Calculated properties

formula, symmetry, case, method, remark, result, lab value
VMoSi4, C2/m, -, DFT-PBEsol, -, density of states N(E) averaged over approximately E_F ± 0.2 eV 0.353 states/eV per atom, -
Li2SrSiO4, P3121, at 15 GPa, HSE06@PBE, -, computed bandgap 6.96 eV, -
Li2LuInO4, I-4m2, -, DFT-PBEsol, doubtful, mean distance to the closest neighbouring atom 2.182 angstrom; length of lattice vector c 9.488 angstrom; Lu-site bond length averaged over the 6 nearest neighbours 2.203 angstrom, -
1T-HfS2, P-3m1, -, GW (G0W0@PBE), -, computed bandgap 1.81 eV, band gap 1.96 eV
HfVO4, P21/c, -, DFT-r2SCAN, doubtful: it includes the strain energy of another functional's geometry, formation energy -3.12 eV/atom, -
Cu2Sb, P4/nmm, -, MS2, -, density of states N(E) averaged over approximately E_F ± 0.2 eV 0.307 states/eV per atom, -
ZnSc2O4, Fd-3m, +2% equibiaxial strain in (001), DFT-PBEsol, -, computed bandgap 2.93 eV, -
ordered Ge0.5Sn0.5Se2, -, two-dimensional (2D) nanosheet, DFT-HSE06, -, computed smallest direct gap 0.992 eV, -
4H-SiC, P63mc, +0.8% uniaxial strain along [1-100], non-SCC DFTB (tight binding), -, energy relative to the unstrained structure 0.914 meV atom⁻¹; uniaxial stress (tension positive) 3.426 GPa, -
BaSnF6, R-3, -0.75% equibiaxial strain in (0001), DFT-r2SCAN, -, effective mass of electrons 0.65 mₑ, -
ordered GaSe0.5S0.5, P63mc, +1.5% equibiaxial strain in (0001), PBE+D3(BJ), -, harmonic mean of the directional hole effective masses 0.287 mₑ; energy relative to the unstrained structure 3.415 meV atom⁻¹; average in-plane stress (σ_xx + σ_yy)/2 (tensile > 0) 1.695 GPa, -
ordered PbZr0.5Ti0.5O3, P4mm, -, r2SCAN+rVV10, -, G_H 52.43 GPa; Young's modulus (Voigt–Reuss–Hill average) 137.7 GPa; elastic stiffness c11 263.3 GPa; elastic stiffness c12 82.89 GPa; elastic stiffness c13 89.18 GPa, "PbZr0.5Ti0.5O3 (alloy): shear modulus 30 GPa (ceramic, sample possibly porous)"
YScTa2O8, P2, -, SevenNet-l3i5+D3(BJ) (machine-learned potential), without LO-TO splitting, maximum zone-center phonon frequency (no LO-TO splitting) 805 cm⁻¹, -
MnFe3Pd2Pt2, P4mm, at the lattice parameters of MnFe3Pd2Ni2, DFT-PBE, -, density of states N(E) averaged over approximately E_F ± 0.2 eV 0.673 states/eV per atom; spin polarization near E_F -35.94 %; maximum atom-resolved spin moment 3.533 μ_B, -
B1 InN, -, -, RPBE, without LO-TO splitting, maximum zone-center phonon frequency (no LO-TO splitting) 236 cm⁻¹, "InN (F-43m): highest zone-centre phonon 457 cm⁻¹ (film, Raman scattering)"
Ti3Nb2Ru5, P2/m, [100] axis strained uniaxially by -0.8%, DFT-r2SCAN, -, average volume per atom 14.9 Å^3/atom, -
Zr5SiN8, F-43m, -, DFT-PBEsol, -, crystallographic density D_x 5.643 g cm⁻³; mean distance to the closest neighbouring atom 2.009 angstrom; length of lattice vector a 8.887 angstrom; average distance from the Zr site to the atoms in its nearest-neighbour shell 2.185 angstrom, -
TiCoNiSi6, P3m1, at 7.5 GPa, DFT-PBE, -, ΔV/V_0 -4.614 %, -
ordered Si0.5Ge0.5, C2/c, -, DFT (LDA), -, configurational energy (Pmma ordering taken as zero) -3.107 meV atom⁻¹, -
PbSiAs2, R3m, -, MACE-MPA-0 (machine-learned potential), doubtful: it includes the strain energy of another functional's geometry, formation energy 0.13 eV/atom, -
Nb3WO8, C2/m, -0.75% uniaxial strain along [010], DFT-PBEsol, -, length of lattice vector a 9.912 angstrom; b-axis length 5.598 angstrom; length of lattice vector c 4.949 angstrom; crystallographic density D_x 7.141 g cm⁻³; mean distance to the closest neighbouring atom 1.998 angstrom; minimum first-shell distance around O 1.963 angstrom, -
Fe4Co3Ni, Cmmm, -, EAM (force field), -, lowest zone-centre optic mode frequency (negative when imaginary) 122.0 cm⁻¹, -
Pb2CdF6, I4/mmm, -, SevenNet-0 (machine-learned potential), -, average volume per atom 16.1 Å^3/atom, -
monoclinic BaBiO3, C2/m, [100]–[010] shear strain: +2.25%, DFT-PBE, -, energy relative to the unstrained structure 0.997 meV atom⁻¹; τ_shear 0.828 GPa, -
ordered GeS0.5Se0.25Te0.25, Pm, -, optB88-vdW, -, computed smallest direct gap 0.872 eV, -
anti-Ruddlesden–Popper Ca4As2O, I4/mmm, -, TPSS, -, harmonic mean of the directional hole effective masses 0.411 mₑ, -
Ti2NbTa2C5, R3m, [0001] axis strained uniaxially by -1%, DFT-PBEsol, -, length of lattice vector a 3.115 angstrom; length of lattice vector c 37.55 angstrom; crystallographic density D_x 9.639 g cm⁻³; mean distance to the closest neighbouring atom 2.183 angstrom; minimum first-shell distance around Ti 2.166 angstrom; maximum distance from Ti to its first-shell neighbors 2.178 angstrom, -
LaY2AlO6, Pmn21, -, DFT-r2SCAN, -, average volume per atom 13.9 Å^3/atom, -
Cs2Se5, P212121, -, PET-OMat-S (machine-learned potential), -, formation energy -0.63 eV/atom, -
breithauptite (NiSb), -, "(0001) in-plane biaxial strain of +2%, no out-of-plane cell relaxation", DFT-PBEsol, -, density of states N(E) averaged over approximately E_F ± 0.2 eV 0.573 states/eV per atom; average v_F 5.661 10⁵ m/s; energy relative to the unstrained structure 11.50 meV atom⁻¹; average in-plane stress (σ_xx + σ_yy)/2 (tensile > 0) 5.282 GPa, -
α-quartz-type GaAsO4, -, +1% equibiaxial strain in (0001), SevenNet-l3i5 (machine-learned potential), -, average volume per atom 14.8 Å^3/atom, "unstrained GaAsO4 (P3121): volume 13.61 Å³/atom (173 K, diffraction)"
ordered Mg0.5Hg0.5I2, P-4m2, -, HSE06@PBE, -, computed bandgap 2.69 eV, -